Calculated properties

| crystal | symmetry | functional | remark | result | experiment |
|---|---|---|---|---|---|
| Br₆CaKPu | P-31c, trigonal | r²SCAN+rVV10 | - | formation energy -2.06 eV/atom | - |
| B₆Pd₁₂Sr | R-3m, rhombohedral | r²SCAN | - | permittivity at 633 nm (ε1) -3.0; permittivity at 633 nm (ε2) 16 | - |
| C₃H₄N₄Na₂O₇ | C2/c, monoclinic | r²SCAN+rVV10 | - | gap slope with pressure -40.5 meV/GPa; calculated gap slope with log volume 1.13 eV; calculated least direct gap slope with log volume 1.09 eV; hydrostatic bulk modulus 27.9 GPa | - |
| Br₈EuK₆ | Fm-3m, cubic | r²SCAN+rVV10 shifted to the HSE06 gap | - | onset of direct absorption at 10 per μm 7.65 eV; direct absorption at 589 nm 0.00 per μm; efficiency of an ideal solar cell 0.5 μm thick by direct absorption 0.3 % | - |
| PdPt | I4₁/amd, tetragonal | r²SCAN | - | reflectance (450 nm) 67 %; reflectance (550 nm) 73 %; reflectance (633 nm) 76 %; reflectance (650 nm) 76 % | - |
| Rb2AgPBr6 | Fm-3m | r²SCAN+rVV10 | - | mean electron effective mass 0.26 m_e | - |
| Li₂PaSe₄Ti | P2/m, monoclinic | r²SCAN | - | volume 21.5 Å³/atom | - |
| CFe₂Ge₂Hf₂ | C2/m, monoclinic | r²SCAN | - | mean Bader basin volume (Hf) 13.5 Å³; mean Bader basin volume (Fe) 11.6 Å³; mean Bader basin volume (Ge) 19.2 Å³; mean Bader basin volume (C) 12.3 Å³ | - |
| Al₈Au₄CaSi | P4mm, tetragonal | r²SCAN | - | unscreened plasma energy of free electrons 4.74 eV; least unscreened plasma energy over polarisations 3.02 eV; lowest plasmon 15.68 eV; plasmonic quality −ε1/ε2 at 633 nm 0.03; sunlight absorbed by an opaque piece 39 %; daylight through a 10 nm film 45 % | - |
| L12 FePd3 | Pm-3m | r²SCAN | - | mean Bader basin volume (Fe) 10.8 Å³; mean Bader basin volume (Pd) 15.6 Å³ | - |
| YZrS3 | Pnma | r²SCAN | - | log moment slope with log volume 1.44; hydrostatic bulk modulus 92.2 GPa | - |
| TaC₂H₆SeCl₅ | Cmc2₁, orthorhombic | r²SCAN+rVV10 shifted to the HSE06 gap | - | refractive index at long wavelengths 1.92; electronic permittivity 3.67; refractive index at 589 nm 1.99; birefringence at long wavelengths 0.065; birefringence at 589 nm 0.079; Abbe number 14 | - |
| Ag₂F₈LuNa | I422, tetragonal | r²SCAN shifted to the HSE06 gap | - | refractive index at long wavelengths 1.67; electronic permittivity 2.80; refractive index at 589 nm 1.73; birefringence at long wavelengths 0.130; birefringence at 589 nm 0.178; Abbe number 11 | - |
| B₂NaO₆RaY | R-3, rhombohedral | r²SCAN | - | mean electron effective mass 0.48 m_e | - |
| aluminum selenide (Al₂Se₃) | Imm2, orthorhombic | HSE | - | calculated band gap 2.38 eV | Al2Se3 (α): band gap 3.1 eV |
| CSe₂Y₃ | Immm, orthorhombic | r²SCAN | - | field gradient Vzz (C) 1.75 ×10²¹ V/m²; field gradient's asymmetry (C) 0.14; field gradient Vzz (Se) 4.11 ×10²¹ V/m²; field gradient's asymmetry (Se) 0.25 | - |
| CuFeIrZn | I-4m2, tetragonal | r²SCAN | elastically unstable | density 12.1 g/cm³ | - |
| NpO₆ScTi | P4₂nm, tetragonal | r²SCAN | - | mean electron effective mass 4.70 m_e | - |
| 1T-palladium ditelluride | - | r²SCAN+rVV10 | - | bulk modulus 63 GPa | bulk modulus 59 GPa (trigonal layered CdI2-type, powder, 300 K, high-pressure XRD) |
| Li4VCl6F | R3m | r²SCAN+U | - | formation energy -2.02 eV/atom | - |
| YNi4As2 | R-3m | r²SCAN | - | electrons per atom (filled shells, As 4p) 3.9; band centre from the Fermi level (filled shells, As 4p) -4.82 eV | - |
| Cs₂Se₃U | C2/m, monoclinic | r²SCAN+rVV10 | - | nearest neighbours (U–Se) 2.88 Å; nearest neighbours (Cs–Se) 3.37 Å | - |
| MnAu6Sn | C2/m | r²SCAN | - | elastic constant (C11) 155 GPa; elastic constant (C12) 117 GPa; elastic constant (C13) 108 GPa; elastic constant (C22) 143 GPa; elastic constant (C23) 123 GPa; elastic constant (C33) 130 GPa | - |
| Sr3O2I2 | C2/m | r²SCAN+rVV10 | - | field gradient Vzz (O) -1.45 ×10²¹ V/m²; field gradient's asymmetry (O) 0.15; quadrupole coupling size (O) 0.896 MHz; highest NQR line (O) 0.268 MHz; field gradient Vzz (I) 7.83 ×10²¹ V/m²; field gradient's asymmetry (I) 0.27 | - |
| K2AgCu3F12 | Cm | r²SCAN | - | volume 14.2 Å³/atom | - |
| Ba₃CaCuO₁₇Si₆ | Ama2, orthorhombic | r²SCAN+U | - | quadrupole coupling size (Cu) 42.6 MHz; highest NQR line (Cu) 21.3 MHz | - |
| As₂BaOZr₂ | P4/mmm, tetragonal | r²SCAN | - | nearest neighbours (Zr–O) 2.15 Å; nearest neighbours (Zr–As) 2.85 Å; nearest neighbours (Ba–As) 3.57 Å | - |
| Hf₂N₃Sc₂ | C2/m, monoclinic | r²SCAN | - | colour CIELAB (L*) 75; colour CIELAB (a*) 0.00; colour CIELAB (b*) 1; colour CIELAB (C*) 1 | - |
| LaNiP₂Ru | I-4m2, tetragonal | r²SCAN | metallic, and in good metals electrons carry most of the heat | electronic thermal conductivity by Wiedemann Franz at 300 K 5.2 W/(m K); bulk over shear modulus 2.78; longitudinal sound speed 5.00 km/s; transverse sound speed 2.47 km/s; mean sound speed 2.77 km/s; Debye temperature 320 K; minimum lattice thermal conductivity 0.83 W/(m K) | - |
| SnTa(PO4)3 | R3c | r²SCAN | - | energy above hull 0.0 meV/atom; cohesive energy 5.74 eV/atom; density 3.98 g/cm³; formation energy with spin-orbit coupling -2.480 eV/atom | - |
| CaCl₈Li₂Th | P-1, triclinic | r²SCAN+rVV10 | - | mean Bader basin volume (Li) 3.6 Å³; mean Bader basin volume (Ca) 13.3 Å³; mean Bader basin volume (Th) 20.2 Å³; mean Bader basin volume (Cl) 35.1 Å³ | - |
| Ba3GeO5 | I4/mcm | r²SCAN | - | gap slope with pressure 38.5 meV/GPa; calculated gap slope with log volume -2.98 eV; calculated least direct gap slope with log volume -2.98 eV; hydrostatic bulk modulus 77.4 GPa | - |